tetragonal InTe₂Tl (space group I4/mcm, no. 140) by r²SCAN+rVV10 => lattice parameter a 8.525 Å, c 7.220 Å [experiment: a = 8.494 Å]
BrCuSe₃ (space group Pmna, no. 53) by revTPSS => shear modulus of a randomly oriented polycrystal 9.99 GPa, E (polycrystalline average) 24.8 GPa, isotropic transverse contraction ratio 0.244, elastic stiffness constant C11 66.3 GPa, elastic stiffness constant C12 7.7 GPa, elastic stiffness constant C13 18.6 GPa
bcc Ta by r²SCANh => V/N 18.0 Å³ per atom [experiment: volume 18.06 Å³/atom (diffraction)]
full-Heusler Ru₂SiV by HSEsol => V/N 12.5 Å³ per atom
B₂CNi₂Y (space group I4/mmm, no. 139) by PBEsol => incompressibility 200 GPa [experiment: bulk modulus 180 GPa (body-centred tetragonal borocarbide, single crystal, resonant ultrasound spectroscopy)]
jadarite B₃HLiNaO₈Si by PBE0 => computed minimum direct band gap 7.89 eV
Mo₃Ni₂O₈ (space group P6₃mc, no. 186) by rVV10 => E_f -1.72 eV per atom
In4Te3 (space group Pnnm) by PBE => V/N 33.9 Å³ per atom [experiment: volume 31.62 Å³/atom (diffraction)]
Ba3V2O8 (space group R-3m) by r2SCAN => highest zone-centre mode frequency (LO/TO splitting included) 935 cm^-1
CdI2-type Br₂Co by vdW-DF3-opt2 => V/N 23.2 Å³ per atom
AlGeNa (space group P4/nmm, no. 129) by rVV10 => V/N 21.8 Å³ per atom [experiment: volume 21.46 Å³/atom (diffraction)]
Fe₂O₉Se₃ (space group P6₃/m, no. 176) by r²SCAN+rVV10 => spin magnetic moment μ_S on the iron atom 3.83 μB
B₃CsGeO₇ (space group Pna2₁, no. 33), on the r2SCAN structure by G0W0@r²SCAN => computed E_gap 8.30 eV [experiment: band gap 5.76 eV]
Mn₅O₁₂Si₃ (space group Ia3̄d, no. 230) by PBE0 => incompressibility 150 GPa [experiment: bulk modulus 151.6 GPa (garnet, single crystal, K0' = 6.4, high-pressure X-ray diffraction)]
geikielite (MgO₃Ti) (space group R3̄, no. 148) by r²SCANh => V/N 10.2 Å³ per atom [experiment: volume 10.25 Å³/atom (diffraction)]
V5Ge3 (space group I4/mcm) by revPBE => E_f -0.35 eV per atom [experiment: formation enthalpy -331.8 kJ/mol (tetragonal, 298 K)]
α-MoNa₂O₄ by PBE => lattice parameter a 9.218 Å [experiment: a = 9.108 Å (298 K)]
hcp Er by revPBE => lattice parameter a 3.619 Å, c 5.620 Å [experiment: a = 3.559, c = 5.587 Å (α, hcp)]
Cs₂P₂Se₆Sn (space group P2₁/c, no. 14) by PBE => computed minimum direct band gap 1.78 eV [experiment: band gap 2.06 eV (monoclinic)]
MnSiO3 (space group P21/c) by PBE => spin magnetic moment μ_S on the manganese atom 4.03 μB
rutile O₂Pb, on the r2SCAN structure by RPA => E_f -0.94 eV per atom [experiment: formation enthalpy -276.65 kJ/mol (298 K)]
fluorite-type SrCl2 (space group Fm-3m) by optB88-vdW => E_f -2.81 eV per atom [experiment: formation enthalpy -828.9 kJ/mol (cubic, 298 K)]
LiBa4Ta3O12 (space group P63mc) by r²SCAN+rVV10, corrected for spin-orbit coupling => computed E_gap 3.61 eV
L21 HfNi₂Sn by BEEF-vdW => E_f -0.47 eV per atom
K2ReH9 (space group P-62m) by HSE06 => lattice parameter a 9.551 Å, c 5.579 Å [experiment: a = 9.607, c = 5.508 Å (hexagonal)]
O₁₈Pb₂Se₅V₃ (space group Pnma, no. 62) by r²SCAN0 => computed minimum direct band gap 5.19 eV
W (space group Im3̄m, no. 229) by optB86b-vdW => elastic stiffness constant C33 536 GPa, elastic stiffness constant C44 147 GPa, elastic stiffness constant C66 147 GPa [experiment: C44 157 GPa (bcc, single crystal)]
chalcopyrite CuGaTe2 (space group I-42d) by r²SCANh => lattice parameter a 6.035 Å, c 11.967 Å [experiment: a = 5.99, c = 11.91 Å (experimental value quoted from Hahn et al.)]
CeS (space group Fm-3m) by rev-vdW-DF2 => shear modulus of a randomly oriented polycrystal 53.2 GPa, E (polycrystalline average) 132 GPa, isotropic transverse contraction ratio 0.238, elastic stiffness constant C11 243 GPa, elastic stiffness constant C12 4.0 GPa, elastic stiffness constant C13 4.0 GPa
kagome Fe3Sn2 (space group R-3m) by revPBE+D3 => net magnetic moment μ 1.23 μB per atom [experiment: net moment 1.18 μB/atom (roughly, at 5 K)]
AuCu3-type Pd₃Y by r²SCAN+rVV10 => crystal cohesive energy 5.30 eV per atom
zircon-type BiO₄V by r2SCAN => crystal cohesive energy 5.15 eV per atom